formula  symmetry  system  theory  remark  result  experiment
NbWCN  Pmn21  -  optB86b-vdW  -  electronic density of states near the Fermi level (within about 0.4 eV) 0.135 states/eV per atom  -
Fe3Ni  Pm-3m  at the lattice parameters of Fe3Pt  RPBE  doubtful  mean Fermi velocity ⟨vF⟩ 2.497 10⁵ m/s  -
InAlN2  R3m  at 1.5 GPa  PBEsol  -  ΔV/V0 -0.905 %  -
HfZrSi2O8  I-4m2  (110) in-plane biaxial strain of -1%  PBEsol  -  (110) out-of-plane strain 1.190 %  -
TaSi2C3  P3m1  -  PET-MAD-S 1.6 (machine-learned potential)  -  B0 209 GPa  -
ZnSb2  Pa-3  -  PET-OMat-S (machine-learned potential)  -  atomic volume 25.4 Å³ per atom  -
GaBNP  P-6m2  -  rev-vdW-DF2  doubtful  electronic density of states near the Fermi level (within about 0.2 eV) 0.236 states/eV per atom  -
Sc4RuZnGa2  R-3m  -0.75% [0001] uniaxial strain  PBEsol  -  atomic volume 17.4 Å³ per atom  -
TaNbO5  P2/m  (001) in-plane biaxial strain of -1.5%  PET-MAD-S 1.6 (machine-learned potential)  -  atomic volume 13.7 Å³ per atom  -
Pb2HfZrO6  P4/mmm  -  HSEsol  -  computed direct band gap 3.422 eV  -
ZnO  R-3m  at the lattice parameters of NiO  MS2  -  computed E_gap 1.42 eV  unstrained ZnO (wurtzite, P63mc): band gap 3.37 eV
Zr2FePt3  R-3m  shear strain of +1.8% between the [0001] and [1-100] directions  PBEsol  -  computed E_gap 0.00 eV  -
RbAuC2N2  R-3  (0001) in-plane biaxial strain of -1.6%  HSE06@PBE  -  computed E_gap 4.13 eV  -
CoWP  Pnma  -0.5% [010] uniaxial strain  PBEsol  -  electronic density of states near the Fermi level (within about 0.4 eV) 0.623 states/eV per atom; elastic strain energy 0.277 meV per atom; uniaxial tensile stress (negative in compression) -1.297 GPa  -
Al4Sb3As  P-43m  -  HSE06@PBE  -  computed E_gap 1.27 eV  -
SrRu2As2  I4/mmm  -  optB88-vdW  -  atomic volume 20.2 Å³ per atom  -
Ga2Al2PN3  Amm2  ordered variant in Ama2  LDA  doubtful: it includes the strain energy of another functional's geometry  formation enthalpy -0.91 eV atom⁻¹  -
YAlO3  I4/mcm  -  MACE-MPA-0 (machine-learned potential)  -  atomic volume 10.3 Å³ per atom  YAlO3 (P63/mmc): volume 12.34 Å³/atom (diffraction)
TaVSe5  Pm  -  SCAN  -  electronic density of states near the Fermi level (within about 0.2 eV) 0.439 states/eV per atom; spin polarisation near the Fermi level 55.73 %; largest local magnetic moment (spin contribution) 1.558 μ_B  -
MgZnO2  Cm  +1% biaxial strain in the (100) plane  rigid-ion Morse (force field)  -  elastic strain energy 0.924 meV per atom; mean biaxial stress (tension positive) 1.249 GPa  -
2H-SiC  P63mc  +0.75% biaxial strain in the (0001) plane  r2SCAN  -  atomic volume 10.5 Å³ per atom  unstrained SiC (P63mc): volume 10.34 Å³/atom (diffraction)
HfTiSiGe  Pmm2  -  PBE  -  electronic density of states near the Fermi level (within about 0.2 eV) 0.465 states/eV per atom  -
Mg2PCl  R3m  (0001) in-plane biaxial strain of +1.2%  MACE-MPA-0 (machine-learned potential)  -  atomic volume 25.8 Å³ per atom  -
TiPd2Ag  Fm-3m  -  PBE  doubtful: it includes the strain energy of another functional's geometry  formation enthalpy -0.33 eV atom⁻¹  -